DFT (r2SCAN) run on Be6Co6Hf in Immm, No. 71 finished: largest local moment = 1.61 μB, μ_0M_s = 0.00 T, absolute spin polarisation at the Fermi level = 0.0 %, E(lowest non-FM order) − E(FM) = -5 meV per magnetic atom
DFT (r2SCAN) run on RbFeO2 in P41212 finished: largest local moment = 3.48 μB, μ_0M_s = 0.00 T, E(lowest non-FM order) − E(FM) = -481 meV per magnetic atom; vs expt.: RbFeO2 (Pbca): ordered moment 3.925 μB (for Fe, neutron powder diffraction)
r2SCAN+rVV10 run on BiEuBa2O6 in Fm-3m, No. 225 (remark: the magnetic order is undecided) finished: largest local moment = 5.88 μB, μ_0M_s = 0.00 T, E(lowest non-FM order) − E(FM) = 0.0 meV per magnetic atom
r2SCAN+U+rVV10 run on MnBr2 in Pbcn, No. 60 finished: largest local moment = 4.53 μB, μ_0M_s = 0.00 T, E(lowest non-FM order) − E(FM) = -31 meV per magnetic atom; vs expt.: MnBr2 (trigonal, P-3m1): ordered moment 5 μB (for Mn, 1.35 K)
r2SCAN+U+rVV10 run on TiMnNaBr6 in P312, No. 149 (remark: the magnetic order is undecided) finished: largest local moment = 4.55 μB, μ_0M_s = 0.00 T, E(lowest non-FM order) − E(FM) = -0.2 meV per magnetic atom
DFT (r2SCAN) run on RhCo in Pm-3m, No. 221 finished: largest local moment = 2.32 μB, μ_0M_s = 1.49 T, absolute spin polarisation at the Fermi level = 74 %, E(lowest non-FM order) − E(FM) = 122 meV per magnetic atom
DFT (r2SCAN) run on V2SbP in Cmcm, No. 63 finished: largest local moment = 1.48 μB, μ_0M_s = 0.00 T, absolute spin polarisation at the Fermi level = 0.0 %, E(lowest non-FM order) − E(FM) = -134 meV per magnetic atom
r2SCAN+rVV10 run on CrZnO3 in P-1, No. 2 finished: largest local moment = 1.66 μB, μ_0M_s = 0.47 T, E(lowest non-FM order) − E(FM) = 22 meV per magnetic atom